formula & symmetry & system & lab value & method & remark & result \\
\hline
Zr$_{3}$V(P$_{2}$O$_{7}$)$_{4}$ & #1 & - & - & DFT (r2SCAN) & - & formation enthalpy -2.7 eV per atom \\
MnFe3Al4 & Im-3m & - & - & DFT-PBEsol & - & incompressibility 178 GPa \\
monoclinic Sr$_{2}$SiO$_{4}$(0 0 1) slab & - & - & - & G0W0@r2SCAN, with the vacuum from r2SCAN & about 1.2 eV more on a face of like energy & EA (G0W0, most stable surface) -1.35 eV; E$_{vac}$ − E$_{VBM}$ (G0W0, lowest-energy surface) 6.15 eV \\
Ba$_{3}$GeO$_{5}$ & #140 & - & Ba3GeO5 (tetragonal): density 5.79 g/cm³ & hybrid DFT (HSE06) & - & computed minimum direct band gap 4.58 eV; computed band gap including spin-orbit coupling 4.56 eV; density 6.02 g/cm3; energy relative to competing phases 6 meV per atom \\
Tl$_{3}$Te$_{2}$(01-11) slab & #164 & - & - & DFT (r2SCAN) & - & surface energy per unit area 0.1 J m-2 \\
Sr$_{16}$RuSi$_{7}$O$_{32}$ & #1 & - & - & r2SCAN0 & - & maximum atomic magnetic moment μ$_{max}$ 0.94 Bohr magnetons; magnetic polarization J 0.03 T \\
Mg$_{2}$AsN$_{3}$ & #36 & O$_{\mathrm{i}}$ & - & r2SCAN, against HSE06's band edges & - & donor level below the CBM 3.02 eV; acceptor CTL w.r.t. VBM 2.79 eV; distance of the deepest charge transition level from the closer band edge 1.31 eV \\
HfMoO$_{4}$(1 3 0) slab & #65 & - & - & r2SCAN+rVV10 & - & surface energy per unit area 1.5 J m-2 \\
Cu$_{2}$HgSiTe$_{2}$Se$_{2}$(1 0 1) slab & #1 & - & - & DFT (r2SCAN) & - & surface energy per unit area 0.3 J m-2 \\
ScMg$_{2}$Zn & #139 & - & - & DFT (r2SCAN) & - & cell volume per atom 20 A^3/atom \\
AgScSe$_{2}$ & #156 & - & - & r2SCAN+rVV10 & - & incompressibility 66 GPa \\
Y$_{2}$Hf$_{2}$O$_{7}$ pyrochlore & - & - & - & DFT (r2SCAN) & - & depth of the in-gap state of the self-trapped hole 1.84 eV; self-trapping energy E$_{ST}$ of a hole 0.587 eV \\
Sr$_{3}$Ru$_{2}$O$_{7}$ & #68 & - & - & DFT (r2SCAN) & - & formation enthalpy -2.2 eV per atom \\
Ba$_{2}$GaSe$_{4}$ & #14 & - & band gap 1.63 eV (UV/vis/NIR diffuse reflectance) & hybrid DFT (HSE06) & - & computed bandgap energy 1.9 eV \\
Pt$_{3}$Te$_{8}$(11-20) slab & #148 & - & - & r2SCAN+rVV10 & - & work function Φ 4.7 eV \\
Sn$_{2}$Te$_{3}$ & #166 & - & - & hybrid DFT (HSE06) & - & computed bandgap energy 0.0 eV \\
Ag2CdSnSeS3 & Cm & Cr on Ag's site & - & the study of a defect (r2SCAN+rVV10, against HSE06's band edges) & - & E$_{form}$ (mid-gap Fermi level, growth conditions favoring the defect) 1.73 eV \\
Cu16Zn7CoSn8S32 & I-4 & - & - & DFT (r2SCAN) & - & density 4.61 g/cm3; energy relative to competing phases 1 meV per atom; E$_{coh}$ per atom 3.65 eV per atom; density of states at the Fermi energy 0.00 per eV per atom \\
Hf3Co2In3 & Cmcm & - & - & DFT (r2SCAN) & - & cell volume per atom 19 A^3/atom \\
La2InSb & Cmcm & (101) surface & - & DFT (r2SCAN) & - & surface energy per unit area 0.7 J m-2 \\
Zr$_{2}$Fe$_{3}$Al(11-20) slab & #194 & slab: large & - & RPBE & - & E$_{ad}$ of O using RPBE -2.412 eV \\
ordered SrZr$_{0.75}$Ti$_{0.25}$O$_{3}$ & #2 & - & - & hybrid DFT (HSE06) & - & computed band gap including spin-orbit coupling 4.24 eV \\
Cu$_{2}$CdSnTe$_{2}$S$_{2}$ & #42 & - & - & DFT (r2SCAN) & - & formation enthalpy -0.4 eV per atom \\
In$_{2}$GeTe$_{4}$ & #82 & without spin polarization & - & HSEsol & - & cell volume per atom 35 A^3/atom \\